Computed values

At the GGA-PBEsol level, NiRu₂Al₃ (space group P3̄m1, trigonal) shows a bulk elastic modulus of 205 GPa.

According to GGA-PBEsol, MgZnO2 (space group P3m1) (-1% biaxial strain in the (0001) plane) has a bulk elastic modulus of 138 GPa.

As measured, Li (Im-3m) has a bulk modulus of 12.1 GPa. According to MEAM (force field), hcp lithium (space group P6₃/mmc, hexagonal) has a bulk elastic modulus of 14 GPa.

According to GGA-PBEsol, AgNiAl₃ (space group P3m1, trigonal) has a bulk elastic modulus of 121 GPa.

Experimentally, unstrained ZnS (P63mc) has a bulk modulus of 76.4 GPa (single crystal). At the GGA-PBEsol level, wurtzite zinc sulfide (uniaxial strain ε = +2.4% along [0001]) shows a bulk elastic modulus of 74 GPa.

Experiment gives Li3P (P63/mmc) a bulk modulus of 30 GPa (hexagonal Na3As-type, powder, 300 K, XRD pressure-volume data). According to GGA-PBEsol, Na3As-type lithium phosphide has a bulk elastic modulus of 41 GPa.

At the GGA-PBEsol level, Ti₃NbN₄ (space group P4/mmm, tetragonal) shows a bulk elastic modulus of 309 GPa.

Experimentally, SiO2 (amorphous) has a bulk modulus of 38 GPa (293 K). At the GGA-PBEsol level, beta-cristobalite SiO2 (space group I-42d) shows a bulk elastic modulus of 23 GPa.

In the lab, GeO2 (P42/mnm) shows a bulk modulus of 259 GPa (single crystal, ultrasonics). According to GGA-PBEsol, rutile germanium dioxide (space group P4₂/mnm, tetragonal) has a bulk elastic modulus of 229 GPa.

At the EAM (force field) level, B2 TaMo shows a bulk elastic modulus of 218 GPa.

At the GGA-PBEsol level, InBP₂ (space group P4̄m2, tetragonal) shows a bulk elastic modulus of 101 GPa.

At the GGA-PBEsol level, TiRuAl2 (space group F-43m) shows a bulk elastic modulus of 172 GPa.

At the r²SCAN level, ScSe (space group P63/mmc) (on the lattice of ScTe) shows a bulk elastic modulus of 27 GPa.

According to PET-OMAD-S (machine-learned potential), Na₃Li₃Sb₂ (space group P6̄m2, hexagonal) has a bulk elastic modulus of 22 GPa.

According to GGA-PBEsol, PtAl₄ (space group I4/mmm, tetragonal) has a bulk elastic modulus of 110 GPa.

Experiment gives ZrO2 (P21/c) a bulk modulus of 187 GPa (single crystal, average of single-crystal elastic constants from Brillouin scattering). At the PET-OMAD-S (machine-learned potential) level, baddeleyite (zirconia) shows a bulk elastic modulus of 157 GPa.